With HSE06, we obtain for MgTlLi2SbSe4 (R3m, rhombohedral) a calculated band-gap energy of 1.02 eV.
Calculations on BaCu2Si2 (barium copper silicide) (I4/mmm, tetragonal) with r2SCAN yield a calculated band-gap energy of 0.00 eV.
With r2SCAN, we obtain for the Ni-Hg-Al compound Ni3Hg2Al2 (I4/mmm, tetragonal) a calculated band-gap energy of 0.00 eV.
With HSE06, we obtain for Ti2Nb3O19P3 (P2/c, monoclinic) a calculated band-gap energy of 3.91 eV.
With HSE06, we obtain for Mg7Sn9F48 (magnesium tin fluoride) (R-3, rhombohedral) a calculated band-gap energy of 4.03 eV.
With HSE06, we obtain for Tl2ZnSnS4 (thallium zinc tin sulfide) (I-42m, tetragonal) a calculated band-gap energy of 1.36 eV.
Calculations on Ag2BaSiS4 (I-42m, tetragonal) with DD-RSH-CAM with spin-orbit coupling yield a calculated band-gap energy of 2.59 eV. In the lab, it shows a band gap of 2.2 eV (tetragonal).
Calculations on rock-salt CdTe with HSE06 yield a calculated band-gap energy of 0.00 eV. In experiments on CdTe (F-43m), the band gap is 1.44 eV (298 K).
Calculations on Ti3V2As3 (titanium vanadium arsenide) (P63/mcm, hexagonal) with HSE06 yield a calculated band-gap energy of 0.00 eV.
Calculations on Ni3Lu4Si3I (Pmm2, orthorhombic) with r2SCAN yield a calculated band-gap energy of 0.00 eV.
Calculations on AlZnBO4 (Pnma, orthorhombic) with HSE06 yield a calculated band-gap energy of 6.30 eV.
Calculations on Mg4Al6O12S (I-43m) with HSE06 yield a calculated band-gap energy of 5.52 eV.
With evGW0, we obtain for GaCsGe4Se10 (I-4, tetragonal) a calculated band-gap energy of 3.69 eV.
Calculations on the Ti-Sn compound TiSn2 (P6222, hexagonal) with HSE06 yield a calculated band-gap energy of 0.00 eV.
Calculations on AgCuGaAlTe4 (I-4) with QSGW yield a calculated band-gap energy of 2.00 eV.
With r2SCAN, we obtain for In3Ga2Al4As9 (indium gallium aluminum arsenide) (Imm2, orthorhombic) a calculated band-gap energy of 1.22 eV.
Calculations on In2TiO5 (indium titanium oxide) (Pnma, orthorhombic) with HSE06 yield a calculated band-gap energy of 3.74 eV.
Calculations on Cu2Ti4O9 (copper titanium oxide) (P-1, triclinic) (spin polarisation off) with r2SCAN yield a calculated band-gap energy of 1.19 eV.
With HSE06, we obtain for NiSnO3 (Pna21) a calculated band-gap energy of 2.86 eV.
Calculations on the Ru-Al compound RuAl2 (I4/mmm, tetragonal) with HSE06 yield a calculated band-gap energy of 0.45 eV. When RuAl2 (Fddd) is measured, the band gap is 0.3 eV (polycrystal, 95% dense, Arrhenius fit of resistivity above 500 K).
Calculations on TlRh15B16O48 (R-3, rhombohedral) with B3LYP yield a calculated band-gap energy of 3.26 eV.
Calculations on NaGaO2 (sodium gallium oxide) (R-3m, rhombohedral) with DD-r2SCANH with spin-orbit coupling yield a calculated band-gap energy of 6.79 eV.
With HSE06, we obtain for WPN (P3m1, trigonal) a calculated band-gap energy of 1.09 eV.
With HSE06, we obtain for NbS2Cl2 (C2/m, monoclinic) a calculated band-gap energy of 2.43 eV. In the lab, it shows a band gap of 1.89 eV (single crystal, 298 K, indirect, optical absorption).
With r2SCAN+rVV10, we obtain for Ir2BiSb5 (iridium bismuth antimonide) (C2/m, monoclinic) a calculated band-gap energy of 0.00 eV.
With HSE06, we obtain for YBiO4 (yttrium bismuth oxide) (I41/amd, tetragonal) a calculated band-gap energy of 0.07 eV.
Calculations on Mg5NiO6 (magnesium nickel oxide) (Amm2, orthorhombic) with r2SCAN+U yield a calculated band-gap energy of 3.50 eV.
Calculations on InGaTe2 (indium gallium telluride) (Pbca, orthorhombic) with HSE06 yield a calculated band-gap energy of 1.17 eV.
Calculations on Ag4Hg4V3O16As (C2, monoclinic) with HSE06 yield a calculated band-gap energy of 2.65 eV.
With DD-r2SCANH with spin-orbit coupling, we obtain for SrGeF6 (R-3, rhombohedral) a calculated band-gap energy of 12.24 eV.
Calculations on Na3NbO4 (sodium niobium oxide) (P2/c, monoclinic) with HSEsol yield a calculated band-gap energy of 5.67 eV.
With HSE06, we obtain for Lu5Y6CuO18 (lutetium yttrium copper oxide) (Cm, monoclinic) a calculated band-gap energy of 2.09 eV.